First-principles data

MACE-MPA-0 (machine-learned potential) gives Zn3CdMg2S6 [#156] a formation energy per atom of -0.97 eV per atom.

SevenNet-l3i5 (machine-learned potential) gives Ta2S5 [Cmmm] (remark: without LO-TO splitting) an ω_max(Γ) of 376 cm^-1.

DFT (PBE) gives ScGe2SbTe5 [#156] (+1.5% (0001) biaxial strain, out-of-plane dimension fixed) a hole conductivity effective mass (directional harmonic mean) of 0.170 m_e.

DFT (PBEsol) predicts that TiMoTa2Si4 [#25] has a formation energy per atom of -0.39 eV per atom.

PET-OMAD-S (machine-learned potential) gives Ru2NbTa [#123] ((001) biaxial strain, ε = +2.25%) an E(ε) − E(0) of 12.23 meV atom⁻¹ and a direction-averaged in-plane stress σ_ip (positive for tension) of 4.666 GPa.

PET-OMAD-S (machine-learned potential) gives Zn3MgO4 [#121] ((001) biaxial strain, ε = -1.5%) a V/N of 11.7 Å³ per atom.

SevenNet-l3i5 (machine-learned potential) predicts that manganese metastannate (MnSnO3) [#161] ((0001) biaxial strain, ε = +2%) has a V/N of 12.6 Å³ per atom. As measured, unstrained MnSnO3 (R-3) has a volume of 12.02 Å³/atom (diffraction).

MACE-MPA-0+D3(BJ) (machine-learned potential) predicts that Al2InGaSe6 [P-6m2] has a V/N of 24.1 Å³ per atom.